Simulation summary

In4GaP4As [Cm] | RPBE | calculated band gap E_g: 0.61 eV
FeSi-type ruthenium monosilicide [P213] | rSCAN | calculated band gap E_g: 0.29 eV; vs experimental value: band gap 0.31 eV (activated resistivity)
NaPt2S3 [R-3m] | MACE-MPA-0 (machine-learned potential) (remark: without LO-TO splitting) | highest-frequency Γ mode without LO–TO splitting: 323 cm-1
SnGeSi6 [R3m] | PET-OMat-S (machine-learned potential) | formation energy: 0.08 eV per atom
InGaAsBi [Pmm2], +2.4% biaxial strain in the (100) plane, other dimensions held | DFT-LDA | D(E) averaged from about 0.2 eV below to about 0.2 eV above E_F: 0.168 states/eV per atom
InAl3B2N6 [P3m1] | TPSS | directionally averaged hole effective mass (harmonic mean): 0.793 m_0
Sr2ZrSnO6 [I4/m], +1% biaxial strain in the (110) plane | PET-OMat-S (machine-learned potential) | mean atomic volume: 14.2 Å^3/atom
AgAlZr2O6 [Pmm2], under 5 GPa pressure | DFT (PBEsol) | mean atomic volume: 12.6 Å^3/atom
BaSrHf2O6 [P4/mmm] | DFT (PBE) | compression modulus: 157 GPa
YScO3 [R-3c] | DFT (PBEsol) | mean atomic volume: 12.3 Å^3/atom
elpasolite CLYC, +2% uniaxial deformation along [110], cell otherwise fixed | DFT (PBEsol) | strain energy: 1.308 meV atom⁻¹ | uniaxial stress (+ tensile, − compressive): 0.728 GPa
thallium iodide, two-dimensional structure, biaxial strain ε_∥ = +0.5% | DFT (PBEsol) | CBM effective mass: 0.23 m_0
LiNbO3 [P21/c] | HSE06 hybrid DFT | calculated band gap E_g: 4.89 eV; vs experimental value: LiNbO3 (R3c): band gap 4.0 eV (approximate)
GeSSe [P3m1] | PET-MAD-S 1.6+D3(BJ) (machine-learned potential) | Voigt–Reuss–Hill shear modulus: 19.92 GPa | Young's modulus (Voigt–Reuss–Hill average): 51.38 GPa | elastic stiffness c11: 128.9 GPa | elastic stiffness c12: 57.19 GPa | elastic stiffness c13: 12.18 GPa | elastic stiffness c33: 36.22 GPa
wurtzite aluminum arsenide [P63mc] | RPBE+D3 | compression modulus: 71 GPa; vs experimental value: AlAs (zincblende, F-43m): bulk modulus 77 GPa
silica [Pna21], +1.5% strain applied along the [001] axis | Tersoff (force field) | strain energy: 1.031 meV atom⁻¹ | uniaxial stress (+ tensile, − compressive): 1.417 GPa
Pb3Hg2Se5 [C2/m] | MACE-MPA-0 (machine-learned potential) | softest optical mode frequency at q = 0 (negative if unstable): -41.00 cm-1
tetragonal lead titanate, biaxially strained by -1% in the (110) plane | PET-OMat-S (machine-learned potential) (remark: doubtful: it relaxed to a cell whose proportions differ from the given one's by over 8%) | strain energy: 1.358 meV atom⁻¹ | mean in-plane stress (negative in compression): -1.587 GPa
Ga6P5As [P3m1], biaxially strained by +2% in the (0001) plane | revPBE | strain energy: 8.642 meV atom⁻¹ | mean in-plane stress (negative in compression): 3.021 GPa
CoNi2Cu2 [R3m], +1.5% biaxial strain in the (0001) plane | r2SCAN meta-GGA | lattice strain perpendicular to the (0001) planes: -0.909 %
TiNbAl2 [Amm2] | DFT (PBEsol) | mean atomic volume: 16.1 Å^3/atom
Cu2CdTiTe4 [I-42m] | r²SCAN+rVV10 | calculated band gap E_g: 0.50 eV
Mg3CdO4 [Pm-3m], biaxially strained by +1% in the (001) plane | PET-OMat-S (machine-learned potential) | mean atomic volume: 11.1 Å^3/atom
Ga3SbS4 [I4/mmm], biaxially strained by -1.5% in the (001) plane | RPBE (remark: doubtful) | D(E) averaged from about 0.2 eV below to about 0.2 eV above E_F: 0.444 states/eV per atom
SnSi3O8 [C2/m], +2% strain applied along the [010] axis | PET-OMat-S (machine-learned potential) | mean atomic volume: 9.1 Å^3/atom
InGaAl4N6 [Cm], -1.5% strain applied along the [010] axis | SevenNet-l3i5 (machine-learned potential) | mean atomic volume: 11.5 Å^3/atom
AgScNb2O7 [I-4m2], at 2.5 GPa | HSE06+D3(BJ)-ATM | calculated band gap E_g: 1.86 eV
beta-yttrium disilicate [C2/m], biaxially strained by -1% in the (100) plane | DFT (PBEsol) | mean atomic volume: 12.8 Å^3/atom; vs experimental value: unstrained Y2Si2O7 (C2/m): volume 12.91 Å³/atom (100 K, diffraction)
Co2Cu2Al [I4/mmm] | DFT (PBE) | D(E) averaged from about 0.2 eV below to about 0.2 eV above E_F: 0.983 states/eV per atom | spin polarization near the Fermi level: -62.36 % | max. atomic spin moment m_s: 0.694 μB
Cr12Mn11B6 [Fm-3m] | DFT (PBE) | mean atomic volume: 10.3 Å^3/atom
CaSnPb2 [P4/mmm] | DFT (PBEsol) (remark: doubtful) | ⟨v_F⟩: 5.670 10⁵ m/s
ZrRuN2 [R-3m] | optB88-vdW | calculated E_g (direct): 0.698 eV